Formula  Space group  Case  Method  Remark  Result  lab value
SrZrTeO6  P312, No. 149  -  mTASK  doubtful  harmonic mean of the directional hole effective masses 5.490 m_e  -
indium arsenide  P6_3/mmc, No. 194  -  r²SCAN  -  compression modulus 70 GPa  InAs (zincblende, F-43m): bulk modulus 60 GPa
SmIr3B  Pm-3m, No. 221  -  mBEEF  doubtful: it includes the strain energy of another functional's geometry  formation enthalpy -0.24 eV/atom  -
GaB4N3P2  R3m, No. 160  -  r²SCAN  -  harmonic mean of the directional hole effective masses 0.384 m_e; 50th-percentile optical transition energy 7.710 eV  -
InGaS3  Cmc2_1, No. 36  biaxially strained by +1.2% in the (010) plane  rev-vdW-DF2  -  volume 22.8 A^3/atom  -
WZrSe3Te  P-3m1  on the lattice of WMoSe3Te  r2SCAN+rVV10  -  mean NN distance 2.610 Å; mean distance d_avg of the 6 nearest atoms from the Zr site 2.629 Å  -
CdHg3Zn3Te7  R3m  -  Stillinger-Weber (force field)  -  volume 31.3 A^3/atom  -
V2Ru4ZnSi  P4/nmm, No. 129  biaxially strained by +4.5% in the (100) plane  MACE-MPA-0 (machine-learned potential)  -  E(ε) − E(0) 56.37 meV atom⁻¹; avg. in-plane stress (+ = tension) 13.17 GPa  -
CsRbIrCl4Br2  I-4m2, No. 119  biaxially strained by +1.2% in the (001) plane  r²SCAN  -  volume 30.5 A^3/atom  -
Hf3ZrO2Te2  P3m1, No. 156  -  MS-B86bl  -  average DOS within approximately ±0.2 eV of the Fermi level 0.539 states/eV per atom  -
MnFeSe2  P-4m2, No. 115  -  LDA  -  net magnetization 0.41 Bohr magnetons per atom  -
Ti2Co3Al  P4/mmm, No. 123  biaxially strained by -2.25% in the (001) plane  GGA-PBEsol  -  volume 12.1 A^3/atom  -
InB2N2P  P3m1, No. 156  -  BEEF-vdW  -  volume 11.3 A^3/atom  -
ScAuNiGa  P6_3mc, No. 186  -  GGA-PBEsol  -  formation enthalpy -0.65 eV/atom  -
B2 CdLa  -  -  PET-MAD-S 1.6 (machine-learned potential)  -  volume 30.1 A^3/atom  volume 29.66 Å³/atom (diffraction)
Sb2InSn  P4/mmm, No. 123  biaxially strained by -3% in the (001) plane  HISS  doubtful: the k-mesh, or the interpolation on it, may be too coarse  average DOS within approximately ±0.2 eV of the Fermi level 0.421 states/eV per atom; Fermi-surface average of vF 9.634 10⁵ m/s  -
Ag2SbGaSe4  Aem2, No. 39  -  r2SCAN+D4  doubtful: it includes the strain energy of another functional's geometry  formation enthalpy -0.24 eV/atom  -
Mg2Cu3Si-type Mn2Co3Ge  -  biaxially strained by -1% in the (11-20) plane  r²SCAN  -  net magnetization 2.13 Bohr magnetons per atom  -
SrTiSb  I4/mmm, No. 139  -  LDA  doubtful: it includes the strain energy of another functional's geometry  formation enthalpy -0.62 eV/atom  -
Co2NiCuAl4  Amm2, No. 38  -  r2SCAN+rVV10  -  average DOS within approximately ±0.2 eV of the Fermi level 0.455 states/eV per atom  -
Gd2Sn2O7  C2/m  -  r²SCAN  -  largest single-site spin moment (m_max) 6.752 Bohr magnetons  Gd2Sn2O7 (pyrochlore, Fd-3m): ordered moment 6 μB (for Gd, 0.1 K, powder neutron diffraction)
Cu2AuInTiSe4  P-42m  -  HSE  -  electron effective mass 0.94 m_e  -
BaYAgTe3  Cmcm, No. 63  -  GGA-PBEsol  -  unit-cell parameter a 4.448 Å; b-axis length 14.81 Å; c 11.27 Å; ρ 6.414 g/cm3; mean NN distance 2.924 Å  a = 4.477, b = 14.856, c = 11.336 Å (diffraction, on the paper's own axes)
Mo4MnGaSe8  F-43m, No. 216  -3% equibiaxial strain in (111), other strain components zero  r²SCAN  -  average DOS within approximately ±0.4 eV of the Fermi level 0.352 states/eV per atom; spin polarisation in the vicinity of the Fermi level -93.21 %; largest single-site spin moment (m_max) 2.774 Bohr magnetons  -
C14 TiCr2  -  biaxially strained by -0.75% in the (10-10) plane  CHGNet 0.3.0 (machine-learned potential)  -  volume 13.4 A^3/atom  unstrained TiCr2 (P63/mmc): volume 14.05 Å³/atom (diffraction)
Cu2CdGeSe2Te2  Fmm2  -0.8% uniaxial strain along [100]  GGA-PBEsol  -  volume 25.2 A^3/atom  -
SrAg2SnS4  I222, No. 23  uniaxial strain ∥ [010]: -2.4%, transverse dimensions constant  r²SCAN  -  E(ε) − E(0) 2.460 meV atom⁻¹; uniaxial stress (tension positive) -1.322 GPa  -
C9H14I6N2O4  P21  -  HSE06+D3(BJ)  -  calculated minimum vertical band gap 3.207 eV  -
Fr2Ni2Br3Cl3  R-3m, No. 166  -  GGA-PBEsol  doubtful  formation enthalpy -1.02 eV/atom  -
MnC4N6  P42/mnm  -  GGA-PBEsol  not the ground state  elastic constant C44 7.02 GPa; largest single-site spin moment (m_max) 4.373 Bohr magnetons; Hill-averaged Poisson ratio 0.373  MnC4N6 (Pnnm): ordered moment 4.61 μB (for Mn, neutron powder diffraction)
Pb2CdSnTe4  Cccm, No. 66  -1.6% uniaxial deformation along [100]  PET-OMat-S (machine-learned potential)  -  E(ε) − E(0) 1.075 meV atom⁻¹; uniaxial stress (tension positive) -0.645 GPa  -
Zr2CuAu3  P4mm, No. 99  -  r²SCAN  -  volume 18.0 A^3/atom  -